DFT results

crystal & space group & system & theory & remark & highest zone-center phonon frequency [cm⁻¹] & measured \\
\hline
Ga & Cmce & -3% biaxial strain in the (001) plane & PET-OMAD-S (machine-learned potential) & without LO-TO splitting & 248 & unstrained Ga (Cmce): highest zone-centre phonon = 246 cm⁻¹ (Raman scattering) \\
ZnMgTe2 & R3m & - & BLYP & without LO-TO splitting & 248 & - \\
CdSnSeTe & P4mm & - & PET-OMat-S (machine-learned potential) & without LO-TO splitting & 133 & - \\
HfO2 & Pnma & on the lattice of TiO2 & PBE & without LO-TO splitting & 872 & unstrained HfO2 (monoclinic, P21/c): highest zone-centre phonon = 774 cm⁻¹ (highest Raman-active mode, Raman spectroscopy) \\
Al3GaO6 & Cm & -4.5% biaxial strain in the (010) plane, other dimensions held & PET-MAD-S 1.6 (machine-learned potential) & without LO-TO splitting & 922 & - \\
Ag2ClI & P4mm & - & PBE+D3(BJ) & without LO-TO splitting & 163 & - \\
TiCuKN2 & P-4m2 & +1% biaxial strain in the (001) plane, other dimensions held & PBEsol & without LO-TO splitting & 529 & - \\
TaInSrBaO6 & F-43m & - & SevenNet-l3i5 (machine-learned potential) & without LO-TO splitting & 813 & - \\
LaYAl2O6 & I-42m & - & SevenNet-0 (machine-learned potential) & without LO-TO splitting & 736 & - \\
chalcopyrite InAgSe2 & - & - & r2SCAN & without LO-TO splitting & 207 & highest zone-centre phonon = 219 cm⁻¹ (single crystal, polarised far-infrared reflectivity at room temperature) \\
ZnMgCl4 & C2/m & +1.6% biaxial strain in the (100) plane, other dimensions held & MACE-MPA-0+D3(BJ) (machine-learned potential) & without LO-TO splitting & 293 & - \\
CdHgSe2 & P3m1 & on the lattice of HgMgSe2 & PET-MAD-S 1.6 (machine-learned potential) & without LO-TO splitting & 193 & - \\
NbTaSc2O8 & P2 & - & PBEsol & without LO-TO splitting & 814 & - \\
SnCdF6 & R-3 & +1.5% biaxial strain in the (0001) plane & PBE & without LO-TO splitting & 572 & - \\
Ni3Pt2Fe3 & P4mm & - & EAM (force field) & without LO-TO splitting & 280 & - \\
HgAs2O6 & P-31m & +2.25% biaxial strain in the (0001) plane, other dimensions held & PBEsol & without LO-TO splitting & 678 & - \\